Simulation summary

We ran PBEsol on orthorhombic SrTiO3 (Amm2) (remark: without LO-TO splitting) and found that its highest phonon wavenumber at q = 0 (without LO–TO splitting) is 543 cm⁻¹. Measurements on SrTiO3 (cubic perovskite, Pm-3m) find a highest zone-centre phonon of 544 cm⁻¹ (single crystal, 300 K, infrared ellipsometry).
We ran HSE06@PBE on monoclinic ZnCdIn4Se8 (C2) and found that its calculated minimum direct energy gap is 1.745 eV.
We ran LDA on Ga4AlSb5 (I-4m2) and found that its C13 is 40.03 GPa, its C33 is 88.08 GPa, its C44 is 42.59 GPa, its νH is 0.247, its empirical Vickers hardness estimate is 5.148 GPa and its speed of sound (longitudinal, polycrystalline) is 4.319 km/s.
We ran PBE on monoclinic ordered Zr1.5Ti0.5N (Pm) and found that its atomic volume is 15.2 Å³ per atom.
When cubic HgY (Pm-3m) is calculated with r2SCAN, the DOS within ~0.2 eV of EF is 0.710 states/eV per atom and the mean Fermi velocity ⟨vF⟩ is 5.189 10⁵ m/s.
When fluorite ZrO2 is calculated with PBE0@PBE, the calculated minimum direct energy gap is 6.344 eV. In experiments on ZrO2 (monoclinic, P21/c), the smallest direct gap is 5.3 eV (electron energy loss spectroscopy).
When hexagonal HfTe2 (P63mc) is calculated with optB88-vdW, the DOS within ~0.2 eV of EF is 0.190 states/eV per atom, the G_VRH is 15.72 GPa, the Young's modulus E in the Hill approximation is 39.36 GPa, the C11 is 76.10 GPa, the C12 is 16.51 GPa and the C13 is 9.96 GPa.
When trigonal KLiNb2Se4 (P-3m1) (uniaxial ε_[11-20] = +3%, ε⊥ = 0) is calculated with SevenNet-0 (machine-learned potential), the E(ε) − E(0) is 6.891 meV/atom and the longitudinal stress in uniaxial tension (+) or compression (−) is 3.511 GPa.